DFT results

r2SCAN gives Hg4SnPb3S4 in P3m1 an E_form of -0.3 eV per atom. r2SCAN gives ordered Si0.5Ge0.125Sn0.375 in P2 (+1.2% uniaxial strain along [001]) (remark: without LO-TO splitting) a highest-frequency Γ mode without LO–TO splitting of 417 cm^-1. PBEsol predicts that Au2In2Sb in P-3m1 (-3% uniaxial strain along [11-20]) has a density of states within about 0.2 eV of the Fermi energy of 0.394 states/eV per atom. MACE-MPA-0 (machine-learned potential) predicts that Sr2PbSnO6 in P2_1/c (at 8 GPa) has a mean atomic volume of 14 Å³ per atom. r2SCAN gives TaVSn in Imma (remark: without LO-TO splitting) a highest-frequency Γ mode without LO–TO splitting of 400 cm^-1. PBEsol gives HfSi2C3 in Pmm2 an incompressibility of 188 GPa. optB88-vdW gives PbCd2SSe2 in P-3m1 a calculated bandgap energy of 0.3 eV. r2SCAN predicts that Au2CdSiS4 in Pmn2_1 has a mean atomic volume of 23 Å³ per atom. SevenNet-l3i5 (machine-learned potential) predicts that Sc3Al4Ge2 in P-62m has an incompressibility of 81 GPa. BEEF-vdW predicts that Sc4NbV3Si4 in I-42m (remark: doubtful: the cell isn't fully relaxed) has a density of states within about 0.4 eV of the Fermi energy of 0.766 states/eV per atom, a spin polarisation near the Fermi level of 2.45 % and a largest on-site spin moment of 0.234 μ_B. r2SCAN gives SrCu2O3 in Cmmm a density of states within about 0.4 eV of the Fermi energy of 0.298 states/eV per atom. PBEsol gives ordered Mg0.5Zn0.5S in I-42d (at 2 GPa) a calculated bandgap energy of 2.8 eV. r2SCAN gives Ga3Al3As4Sb2 in Cm an E_form of -0.4 eV per atom. Stillinger-Weber (force field) gives Cd3Hg2Zn3S8 in P3m1 (-3% biaxial strain in the (0001) plane, other dimensions held) (remark: without LO-TO splitting) a highest-frequency Γ mode without LO–TO splitting of 475 cm^-1. r2SCAN predicts that Zn2C in P6_3/mmc (on the lattice of Al2C) has a nearest-neighbor distance averaged over all atoms of 2.081 Å and a Zn-site bond length averaged over the 3 nearest neighbours of 2.081 Å. PBEsol predicts that NiInGe in F-43m has a θD from elastic constants of 267.7 K. TASK predicts that Al4P3Sb in Amm2 (-3.6% uniaxial strain along [100], other dimensions held) has a calculated minimum direct band gap of 0.868 eV. LDA gives Hf5C in R-3m a mean atomic volume of 18 Å³ per atom. PBEsol predicts that ScHfPtZn in P4mm has an incompressibility of 126 GPa. HSE06 predicts that Heusler LiAg2In in Fm-3m has a density of states within about 0.2 eV of the Fermi energy of 0.247 states/eV per atom and an average Fermi velocity of 14.17 10⁵ m/s. SG4 predicts that Al2GeS in I-42d (-0.5% biaxial strain in the (110) plane) has an energy difference ΔE with respect to the unstrained lattice of 0.505 meV/atom and an avg. in-plane stress (+ = tension) of -0.689 GPa. HSE06 predicts that Ru2Si in Fm-3m (at 8 GPa) (remark: without LO-TO splitting) has a highest-frequency Γ mode without LO–TO splitting of 425 cm^-1. r2SCAN gives Ti2TaSb in P4/mmm a density of states within about 0.2 eV of the Fermi energy of 0.703 states/eV per atom, an average Fermi velocity of 3.513 10⁵ m/s, a Voigt–Reuss–Hill shear modulus of 79.34 GPa, a Young's modulus E in the Hill approximation of 201.5 GPa, a single-crystal elastic constant C11 of 223.6 GPa and a single-crystal elastic constant C12 of 117.0 GPa. PBEsol predicts that L12 Fe3Ge (-3% uniaxial strain along [111]) has a density of states within about 0.2 eV of the Fermi energy of 0.813 states/eV per atom, an average Fermi velocity of 2.233 10⁵ m/s, a spin polarisation near the Fermi level of -61.11 %, a largest on-site spin moment of 2.119 μ_B, an energy difference ΔE with respect to the unstrained lattice of 10.06 meV/atom and a longitudinal stress in uniaxial tension (+) or compression (−) of -9.379 GPa. When unstrained Fe3Ge (Pm-3m) is measured, the ordered moment is 2.2 μB (for Fe, magnetization and Mossbauer spectroscopy).